K2SnSi3O9 (P63/m): calculated and measured properties

Volume. Calculations give 13.7 Å³/atom with r²SCAN. In the lab it is 13.75 Å³/atom (diffraction).